Computed values

Task: estimate the SevenNet-l3i5 (machine-learned potential) result for InGa<sub>2</sub>AlO<sub>6</sub> (Cm) (+3% strain along [010], no Poisson relaxation).
Answer: energy relative to the unstrained cell 8.723 meV/atom and uniaxial stress, positive in tension 7.924 GPa

Q: What does DFT (PBEsol) give for ScCu<sub>2</sub>InO<sub>4</sub> (C2/m)?
A: The formation energy is -1.79 eV/atom.

Q: What does DFT (PBE) give for ScIn<sub>2</sub>GaN<sub>4</sub> (Cm) (using the AlIn<sub>2</sub>GaN<sub>4</sub> cell parameters)?
A: The mean distance to the nearest neighbour is 2.005 Å and the mean distance from the Sc site to its 4 nearest neighbours is 2.050 Å.

Task: estimate the PBE+D3 result for Al<sub>4</sub>P<sub>3</sub>Sb (Amm2) (remark: doubtful: it includes the strain energy of another functional's geometry).
Answer: formation energy -0.46 eV/atom

Task: estimate the DFT (PBE) result for IrAg (P-6m2).
Answer: volume 15.9 Å³/atom

Q: What does SevenNet-l3i5 (machine-learned potential) give for MgHgO<sub>2</sub> (P3m1) (remark: without LO-TO splitting)?
A: The highest zone-center phonon frequency is 516 cm-1.

Q: What does DFT (PBEsol) give for NiCuAl<sub>3</sub> (P3m1) (at 10 GPa)?
A: The density of states within about 0.2 eV of the Fermi level is 0.190 states/eV per atom.

Task: estimate the DFT (PBEsol) result for Zr2V3N5 (R-3m) (on the lattice of Zr2Nb3N5) (remark: doubtful).
Answer: density of states within about 0.2 eV of the Fermi level 0.910 states/eV per atom, spin polarisation near the Fermi level 18.33 % and largest spin moment on one atom 1.069 μB

Q: What does DFT (PBEsol) give for MgZnO<sub>2</sub> (C2)?
A: The shortest distance from Mg to its first shell of neighbours is 1.965 Å and the longest distance from Mg to its first shell of neighbours is 1.976 Å.

Q: What does DFT (LDA) give for Ge<sub>3</sub>C (R3m) (remark: without LO-TO splitting)?
A: The highest zone-center phonon frequency is 635 cm-1.

Task: estimate the DFT (LDA) result for WAs<sub>2</sub>O<sub>7</sub> (P2<sub>1</sub>/c) ((010)-plane biaxial strain: +2.4%).
Answer: lattice constant a 7.316 Å, lattice constant b 7.165 Å, lattice constant c 10.67 Å, density 5.333 g/cm³, mean distance to the nearest neighbour 1.742 Å and shortest distance from As to its first shell of neighbours 1.706 Å

Q: What does DFT (LDA) give for TaCrMo<sub>2</sub>N<sub>4</sub> (P-6m2) (uniaxially strained by -0.75% along [11-20])?
A: The calculated band gap is 0.00 eV.

Task: estimate the GW (G0W0 from PBE) result for Ge3Si (Pmn21) (-0.75% uniaxial strain along [001]).
Answer: calculated band gap 0.62 eV

As measured, unstrained CuCr2O4 (spinel) has a saturation moment per atom of 0.103 μB.
Q: What does DFT (PBE) give for CuCr2O4 (Fd-3m) (+1.5% biaxial strain in the (111) plane, other dimensions held)?
A: The net magnetic moment is 0.71 μB/atom.

Task: estimate the SevenNet-l3i5 (machine-learned potential) result for Cu<sub>2</sub>ScAlO<sub>4</sub> (C2/m).
Answer: lowest optical phonon at the zone centre (negative if imaginary) 96.47 cm⁻¹

Task: estimate the CHGNet 0.3.0 (machine-learned potential) result for SnGeSi<sub>2</sub>O<sub>8</sub> (Immm) (+2% strain along [100], no Poisson relaxation).
Answer: energy relative to the unstrained cell 5.682 meV/atom and uniaxial stress, positive in tension 9.182 GPa

When Tl2SnCl6 (Fm-3m) is measured, the volume is 27.53 Å³/atom (diffraction).
Task: estimate the PET-MAD-S 1.6 (machine-learned potential) result for thallium hexachlorostannate (Tl<sub>2</sub>SnCl<sub>6</sub>) (Fm-3m).
Answer: volume 28.0 Å³/atom

Q: What does DFT (PBEsol) give for θ-Ni2Si (P63/mmc)?
A: The density of states within about 0.2 eV of the Fermi level is 0.574 states/eV per atom.

Q: What does WC give for BaTaO<sub>3</sub> (Pm-3m) ((001)-plane biaxial strain: -1%)?
A: The density of states within about 0.2 eV of the Fermi level is 0.225 states/eV per atom.

Q: What does DFT (LDA) give for Sr<sub>2</sub>HfPbO<sub>6</sub> (C2/m)?
A: The lowest optical phonon at the zone centre (negative if imaginary) is 50.26 cm⁻¹.

Q: What does DFT (r2SCAN) give for Pb2Sn4SSe5 (Cm) (-1.5% uniaxial strain along [001], other dimensions held)?
A: The energy relative to the unstrained cell is 1.033 meV/atom and the uniaxial stress, positive in tension is -0.753 GPa.

Task: estimate the DFT (PBE) result for Sn<sub>4</sub>Se<sub>5</sub>S<sub>3</sub> (Cm) (+1% strain along [100], no Poisson relaxation).
Answer: mean distance to the nearest neighbour 2.673 Å, shortest distance from Sn to its first shell of neighbours 2.618 Å and longest distance from Sn to its first shell of neighbours 2.752 Å

Task: estimate the r2SCAN+rVV10 result for W<sub>2</sub>TiSnS<sub>8</sub> (P-6m2).
Answer: density of states within about 0.4 eV of the Fermi level 0.195 states/eV per atom

Task: estimate the DFT (PBEsol) result for Ga2AlN3 (P3m1).
Answer: lowest optical phonon at the zone centre (negative if imaginary) 121.5 cm⁻¹

Q: What does DFT (PBEsol) give for Hg-1223 (HgBa<sub>2</sub>Ca<sub>2</sub>Cu<sub>3</sub>O<sub>8</sub>) ((100)-plane biaxial strain: +0.75%)?
A: The volume is 14.9 Å³/atom.

Task: estimate the DFT (PBEsol) result for Fe<sub>3</sub>Co<sub>3</sub>Pb<sub>2</sub>C<sub>2</sub> (Pmmm) ((100)-plane biaxial strain: +1%).
Answer: density of states within about 0.2 eV of the Fermi level 0.968 states/eV per atom, spin polarisation near the Fermi level -18.36 %, largest spin moment on one atom 1.606 μB, energy relative to the unstrained cell 1.481 meV/atom and mean in-plane stress, positive in tension 3.010 GPa

Q: What does DFT (PBE) give for PtCoPd (I4mm) (using the FeCoPd cell parameters)?
A: The net magnetic moment is 0.89 μB/atom.

When InP (F-43m) is measured, the bulk modulus is 71 GPa (cubic).
Q: What does DFT (PBEsol) give for indium(III) phosphide (InP)?
A: The bulk modulus is 67 GPa.

Q: What does r2SCAN+rVV10 give for Hf5ZrN6 (P2/m) (+1% uniaxial strain along [010])?
A: The calculated band gap is 0.00 eV.

Task: estimate the SevenNet-0 (machine-learned potential) result for MnPtNi2 (Pmm2) (remark: without LO-TO splitting).
Answer: highest zone-center phonon frequency 227 cm-1

Q: What does PET-OMAD-S (machine-learned potential) give for Li<sub>2</sub>SnMoO<sub>6</sub> (R-3) ((0001)-plane biaxial strain: -4.5%)?
A: The volume is 9.9 Å³/atom.

Q: What does PET-MAD-S 1.6 (machine-learned potential) give for Ru<sub>2</sub>HgSi (P4/mmm) (uniaxially strained by +2.4% along [110])?
A: The energy relative to the unstrained cell is 5.105 meV/atom and the uniaxial stress, positive in tension is 4.558 GPa.